| Crystal | Space group | System | experimental value | Method | Remark | Result |
|---|---|---|---|---|---|---|
| Cd3MnAs2I2 | P3m1 | spins ferromagnetic | - | LDA | - | calculated band gap 0.00 eV |
| ordered Sn0.125Ge0.125Si0.75 | Cm | Cm order with 50% unlike pairs | - | optB86b-vdW | doubtful: it includes the strain energy of another functional's geometry | energy relative to the P-42m order -3.635 meV/atom |
| GaSbP2 | P-4m2 | - | - | PBEsol | - | lowest optical phonon at the zone centre (negative if imaginary) 37.98 cm⁻¹ |
| LiMnC2O6 | R-3 | - | - | PBE+U | - | volume 9.9 Å³ per atom |
| famatinite (Cu3SbS4) | - | -1% biaxial strain in the (001) plane | unstrained Cu3SbS4 (I-42m): volume 19.49 Å³/atom (diffraction) | PET-OMAD-S (machine-learned potential) | - | volume 18.8 Å³ per atom |
| anti-Ruddlesden-Popper Ca4P2O | - | - | - | LDA | - | bulk modulus 70 GPa |
| Ba4Pb3CrO12 | P2/m | - | - | PBE+U | - | volume 15.4 Å³ per atom |
| YScInN3 | P3m1 | +4.5% shear strain between [11-20] and [1-100] | - | PBE | without LO-TO splitting | highest zone-center phonon 576 cm⁻¹ |
| β-NaS | P63/mmc | - | - | PBEsol | - | calculated band gap 1.12 eV |
| ordered Sn0.25Si0.25Ge0.5 | Fmm2 | - | - | optB88-vdW | - | volume 27.7 Å³ per atom |
| LiLaW2Se8 | I-4 | - | - | PBE | doubtful: it includes the strain energy of another functional's geometry | formation energy -0.56 eV per atom |
| Li2YInO4 | I-4m2 | - | - | SevenNet-l3i5 (machine-learned potential) | - | formation energy -2.29 eV per atom |
| PtSSe | P-1 | P-1 order with 54% unlike pairs | - | LDA (VWN) | - | density of states within about 0.4 eV of the Fermi level 0.209 states/eV per atom |
| K5AuAs2 | P63/mmc | +1.6% biaxial strain in the (10-10) plane | unstrained K5AuAs2 (P63/mmc): volume 34.15 Å³/atom (diffraction) | CHGNet 0.3.0 (machine-learned potential) | - | volume 35.7 Å³ per atom |
| Cu2Cd2N | P4/mmm | - | - | PET-OMat-S (machine-learned potential) | - | volume 16.3 Å³ per atom |
| CaSnZr2S6 | P4/mmm | - | - | PBE | - | electron effective mass 0.25 electron masses |
| ReCu2Cl6 | R-3 | - | - | rVV10 | not the ground state; doubtful | electron effective mass 1.35 electron masses |
| Be3Ti | R-3m | - | - | PBEsol | - | density of states within about 0.4 eV of the Fermi level 0.530 states/eV per atom; spin polarisation near the Fermi level -8.09 %; largest spin moment on one atom 0.591 μB |
| ordered Cd0.25Mg0.5Zn0.25O | Pm | +3.38% shear strain between [010] and [001] | - | PBE | - | calculated band gap 1.51 eV |
| Zr2N2S | P63/mmc | +2.25% shear strain between [1-100] and [11-20] | - | LDA | without LO-TO splitting | highest zone-center phonon 643 cm⁻¹ |
| Li2CdZnP2 | R3m | +2% biaxial strain in the (0001) plane | - | PBEsol | - | strain normal to the (0001) plane -0.916 % |
| C | Ia-3 | - | C (Fd-3m): smallest direct gap 7.06 eV (extrapolated to 0 K, by spectroscopic ellipsometry, on type IIa diamond, or 7.14 eV by another analysis of the spectra) | r²SCAN | - | calculated smallest direct gap 2.684 eV |
| ordered Ga0.75Al0.25P | Cm | -2% biaxial strain in the (010) plane | - | PBEsol | - | hole mass (harmonic mean over directions) 0.267 m_e; energy relative to the unstrained cell 9.646 meV/atom; mean in-plane stress, positive in tension -3.776 GPa |
| HfZrSnO6 | P3m1 | at 2.5 GPa | - | PBE | - | electron effective mass 0.69 electron masses |